AM05 predicts that Au2S [Pn-3m] (at 1.5 GPa) (remark: without LO-TO splitting) has a highest optical phonon frequency at Γ of 415 cm⁻¹.
PET-OMAD-S (machine-learned potential) predicts that tetragonal TiPbO3 (-1.5% uniaxial deformation along [100]) (remark: without LO-TO splitting) has a highest optical phonon frequency at Γ of 668 cm⁻¹. When unstrained TiPbO3 (tetragonal, P4mm) is measured, the highest zone-centre phonon is 794 cm⁻¹ (single crystal, A1(LO3) mode, Raman).
rev-vdW-DF2 gives diamond cubic Si [Fd-3m] (remark: without LO-TO splitting) a highest optical phonon frequency at Γ of 509 cm⁻¹. Measurements on it find a highest zone-centre phonon of 519.5 cm⁻¹ (diamond, Raman).
DFT (PBE) predicts that RbCs2I3 [I4/mmm] (remark: without LO-TO splitting) has a highest optical phonon frequency at Γ of 65 cm⁻¹.
DFT (PBE) predicts that NaCl-type RbBr (remark: without LO-TO splitting) has a highest optical phonon frequency at Γ of 76 cm⁻¹. When RbBr (Fm-3m) is measured, the highest zone-centre phonon is 88 cm⁻¹ (film, far-infrared transmission).
DFT (PBE) predicts that SnSiO3 [Pm-3m] (remark: without LO-TO splitting) has a highest optical phonon frequency at Γ of 552 cm⁻¹.
SevenNet-0 (machine-learned potential) predicts that ordered SrHf0.5Ti0.5O3 [Amm2] (starting from the Amm2 structure) (remark: without LO-TO splitting) has a highest optical phonon frequency at Γ of 745 cm⁻¹.
GFN1-xTB (tight binding) gives ordered Ge0.25Si0.75 [P3m1] (+1% equibiaxial strain in (10-10)) (remark: without LO-TO splitting) a highest optical phonon frequency at Γ of 437 cm⁻¹. Experiment gives Ge0.25Si0.75 (diamond-type random alloy, Fd-3m) a highest zone-centre phonon of 502 cm⁻¹ (film, 300 K, Raman scattering).
PET-OMat-S (machine-learned potential) gives Ni2LaMgS6 [Fm-3m] (remark: without LO-TO splitting) a highest optical phonon frequency at Γ of 394 cm⁻¹.
DFT (PBE) gives MnPdSb [F-43m] (cell parameters taken from NiMnSb) (remark: without LO-TO splitting) a highest optical phonon frequency at Γ of 249 cm⁻¹.
DFT (LDA) predicts that SrTl [Pm-3m] (remark: without LO-TO splitting) has a highest optical phonon frequency at Γ of 98 cm⁻¹.
DFT (PBEsol) gives Ba2ZnMoO6 [Fm-3m] (remark: without LO-TO splitting) a highest optical phonon frequency at Γ of 777 cm⁻¹. Measurements on it find a highest zone-centre phonon of 785 cm⁻¹ (powder, Raman).